When ordered Mg0.5Zn0.5Se (P3m1, No. 156) ((0001) biaxial strain, ε∥ = +1.6%, ε⊥ = 0) is calculated with HSE06@PBE, the computed lowest direct bandgap is 2.507 eV.
We ran DFT (PBE) on ordered Na0.5Li0.5Ge (C2/c, No. 15) and found that its computed lowest direct bandgap is 0.647 eV.
We ran AM05 on ordered Cd0.4Zn0.6O (Imm2, No. 44) and found that its computed lowest direct bandgap is 0.235 eV. In experiments on Cd0.4Zn0.6O (alloy, wurtzite, P63mc), the optical gap is 2.95 eV (direct, electrodeposited polycrystalline film, optical transmission).
When BaSrTi2O6 (R3m) is calculated with r²SCANh, the computed lowest direct bandgap is 3.349 eV. In experiments on BaSrTi2O6 (alloy, Pm-3m), the smallest direct gap is 3.96 eV (film, optical transmittance).
We ran MS2 on SiO2 (silica) (Pna2_1, No. 33) and found that its computed lowest direct bandgap is 6.139 eV. Measurements on SiO2 (P42/mnm) find an optical gap of 8.75 eV (single crystal, 290 K, optical absorption threshold).
When Hf2ZrTiO8 (Pm) (+3% biaxial strain in the (010) plane) is calculated with DFT (PBEsol), the computed lowest direct bandgap is 2.885 eV.
We ran DFT (PBEsol) on HgIn2Se4 (Aem2) and found that its computed lowest direct bandgap is 0.245 eV. Experiment gives HgIn2Se4 (I-4) a band gap of 1.58 eV (experimental column of Table 2).
When cubic CaTiO3 (Pm-3m) is calculated with GW (G₀W₀@PBE), the computed lowest direct bandgap is 3.893 eV. In experiments on CaTiO3 (orthorhombic perovskite, Pnma), the smallest direct gap is 3.5 eV (Gamma-Gamma, approximate).
We ran HSE03 on InAl2As2P (P3m1, No. 156) and found that its computed lowest direct bandgap is 1.469 eV.
We ran B3LYP on ScTaO4 (scandium tantalate) (P-4m2, No. 115) (external pressure of 10 GPa) and found that its computed lowest direct bandgap is 4.955 eV.
When ordered Sn0.375Ge0.625Se0.875Te0.125 (Pm, No. 6) (under +5.4% shear between [100] and [010]) is calculated with DFT-LDA, the computed lowest direct bandgap is 0.351 eV.
We ran DFT-LDA on ordered GaTe0.5Se0.25S0.25 (P3m1, No. 156) and found that its computed lowest direct bandgap is 0.366 eV.
When RuO4 (ruthenium tetroxide) (C2/c, No. 15) (external pressure of 6 GPa) is calculated with HSE06@PBE, the computed lowest direct bandgap is 3.492 eV.
We ran GW (G₀W₀@PBE) on BaTiO3 (barium titanate) (Amm2, No. 38) and found that its computed lowest direct bandgap is 3.903 eV. In the lab, BaTiO3 (P4mm) shows a smallest direct gap of 3.05 eV (298 K, optical absorption).
We ran DFT (PBEsol) on an atomically thin sheet of ordered Zn0.75Cd0.25Br2 and found that its computed lowest direct bandgap is 3.466 eV.
We ran HSE06@PBE on Al3P2As (Imm2, No. 44) (+2% uniaxial deformation along [001]) and found that its computed lowest direct bandgap is 2.280 eV.
We ran PBE0@PBE on willemite-II silicon nitride (I-43d, No. 220) (ε = +2% along [001], all other strain components zero) and found that its computed lowest direct bandgap is 6.348 eV. Measurements on unstrained Si3N4 (cubic spinel, Fd-3m) find a band gap of 4.8 eV (powder, soft X-ray absorption and emission spectroscopy).
We ran HSE06 hybrid DFT on LaYO3 (lanthanum yttrium oxide) (P3m1, No. 156) and found that its computed lowest direct bandgap is 5.948 eV.
We ran DFT (PBE) on ordered InP0.5As0.5 (P-4m2, No. 115) (-1% uniaxial deformation along [001]) and found that its computed lowest direct bandgap is 0.149 eV.
We ran r²SCAN+D3(BJ) on LaCuOSe (P4/nmm) (-0.8% biaxial strain in the (001) plane) and found that its computed lowest direct bandgap is 1.873 eV. In the lab, unstrained LaCuOSe (P4/nmm) shows a band gap of 2.8 eV (powder, diffuse reflectance absorption edge).
We ran DFT (PBEsol) on CaYGaO4 (I4mm) (on the lattice of CaYAlO4) and found that its computed lowest direct bandgap is 4.189 eV.
We ran DFT (PBE) on Sn2PO4Cl (Ama2, No. 40) ((001)-plane biaxial strain: +1.6%) and found that its computed lowest direct bandgap is 2.722 eV.
We ran DFT (PBEsol) on β-gallium(III) selenide (Cc, No. 9) ((001)-plane biaxial strain: -1.5%) and found that its computed lowest direct bandgap is 1.076 eV. Measurements on unstrained Ga2Se3 (β, Cc) find a band gap of 1.98 eV (300 K, electrical).
When PbGePBr (Pmn2_1, No. 31) ((010)-plane biaxial strain: +2%) is calculated with r²SCAN+rVV10, the computed lowest direct bandgap is 1.236 eV.
When NaAsF6 (sodium hexafluoroarsenate) (Fm-3m, No. 225) (in the NaSbF6 lattice) is calculated with PW91+SOC, the computed lowest direct bandgap is 4.894 eV.
When YCuOS (Pmm2, No. 25) ((001)-plane biaxial strain: +1.6%) is calculated with r2SCAN meta-GGA, the computed lowest direct bandgap is 0.628 eV.
We ran DFT (PBE) on Mg2HfSiO6 (R3, No. 146) (-1.2% uniaxial deformation along [0001]) and found that its computed lowest direct bandgap is 4.850 eV.
We ran DFT-LDA on InBPAs (R3m, No. 160) (remark: doubtful: the gap is so narrow that the bands may be crossed or inverted) and found that its computed lowest direct bandgap is 0.133 eV.
When In2AlAs3 (Pm, No. 6) (+2.4% uniaxial deformation along [100]) is calculated with HSE06@PBE, the computed lowest direct bandgap is 0.811 eV.
We ran LAK on SnSi11 (Cm, No. 8) (external pressure of 2 GPa) and found that its computed lowest direct bandgap is 0.500 eV.
We ran HSE06 hybrid DFT on C (carbon) (Fd-3m, No. 227) and found that its computed lowest direct bandgap is 7.065 eV. As measured, it has a smallest direct gap of 7.12 eV (diamond, natural diamond, onset of direct absorption, optical absorption).
When Sc2Ge2Te5 (P-3m1, No. 164) ((0001)-plane biaxial strain: +1.2%) is calculated with rev-vdW-DF2, the computed lowest direct bandgap is 0.760 eV.